DFT results

In3AlGa2P6 (space group P31m), (0001) in-plane biaxial strain of +2%
functional: GW (G0W0@PBE)
computed band gap: 1.52 eV

AuInSTe (space group I212121)
functional: LAK
computed band gap: 0.00 eV

GaAl2N2P (space group P21), uniaxial ε_[100] = +3%, ε_⊥ = 0
functional: HSE06@PBE
computed band gap: 3.37 eV

Sr2PbZrO6 (space group Fm-3m)
functional: DFT-PBEsol
computed band gap: 2.68 eV

ReWS2Se2 (space group P3m1)
functional: r2SCAN+rVV10
computed band gap: 0.00 eV

W3MoSe8 (space group P-6m2), with the lattice vectors of W3MoS8
functional: DFT-PBEsol
computed band gap: 0.65 eV

InB2AlN4 (space group P3m1)
functional: PBE0@PBE
computed band gap: 2.78 eV

HgAgBrI (space group P3m1), under 1.5 GPa
functional: revTPSS
computed band gap: 0.00 eV

Al2S3 (space group R-3c), biaxially strained by +3% in the (0001) plane, cell otherwise fixed
functional: revPBE
computed band gap: 2.38 eV
experimental value: unstrained Al2S3 (wurtzite): band gap = 4.1 eV (298 K)

In2GaAlS6 (space group Cm)
functional: DFT-PBEsol
computed band gap: 1.30 eV

WMoSe4 (space group P-6m2)
functional: GW (G0W0@PBE)
remark: doubtful: the result may have an error that comes from the set-up or the analysis
computed band gap: 0.84 eV
experimental value: Mo0.5W0.5Se2 (monolayer, P63/mmc): optical gap = 1.65 eV (monolayer, 12 K, photoluminescence)

In2AsSb (space group P-4m2)
functional: DFT-HSE06
computed band gap: 0.00 eV
experimental value: InAs0.50Sb0.50 (alloy, zinc blende, F-43m): band gap = 0.11 eV (film, 5 K, magneto-infrared transmission)